{"compound": "Ta3NbW2Ru2", "space_group": "Pmm2", "method": "PBEsol+DMFT", "calculated band gap [eV]": 0.00}
{"compound": "LaCsSeTe", "space_group": "No. 160", "method": "BLYP", "remark": "without LO-TO splitting", "top zone-centre optical mode [cm-1]": 138}
{"compound": "CdZn3S2Se2", "space_group": "No. 35", "system": "using the PbZn3S2Se2 cell parameters", "method": "MACE-MPA-0 (machine-learned potential)", "modulus of rigidity (Hill average) [GPa]": 22.67, "aggregate Young's modulus Y (VRH) [GPa]": 56.75, "Poisson's ratio νH in the Hill approximation": 0.252, "longitudinal wave speed cL in a polycrystal [km s⁻¹]": 3.929, "polycrystalline transverse sound velocity [km s⁻¹]": 2.263, "Debye temperature derived from elastic moduli [K]": 256.2}
{"compound": "3R-ScCuO2", "system": "+4.5% biaxial strain parallel to (0001)", "method": "DFT-PBEsol", "remark": "doubtful", "directionally averaged hole effective mass (harmonic mean) [m_0]": 0.972}
{"compound": "MgHg2ZnTe4", "space_group": "No. 160", "method": "PET-MAD-S 1.6 (machine-learned potential)", "volume per atom [Å3/atom]": 26.9}
{"compound": "COSe", "space_group": "No. 160", "method": "vdW-DF3-opt1", "volume per atom [Å3/atom]": 21.6}
{"compound": "In6TeSe2S3", "space_group": "No. 156", "method": "revPBE0", "calculated band gap [eV]": 1.39}
{"compound": "Sb2Se3", "space_group": "No. 164", "method": "PBEsol+D3(BJ)", "bulk modulus [GPa]": 55, "observed": "Sb2Se3 (Pnma): bulk modulus = 30 GPa (powder, pressure-volume equation of state)"}
{"compound": "Y3GeN", "space_group": "No. 221", "method": "PET-OMat-S (machine-learned potential)", "minimum optical phonon frequency ω_min at the Γ point (imaginary modes negative) [cm-1]": 79.94}
{"compound": "AgCuIn", "space_group": "P-6m2", "method": "LAK", "N(E) within ~0.4 eV of EF [states/eV per atom]": 0.216}
{"compound": "CdZn2Se2Te", "space_group": "No. 156", "method": "SCAN", "remark": "doubtful: the gap is so narrow that the bands may be inverted", "electron band mass [m_0]": 0.08}
{"compound": "BaIrPb", "space_group": "No. 129", "method": "SOGGA", "N(E) within ~0.2 eV of EF [states/eV per atom]": 0.729}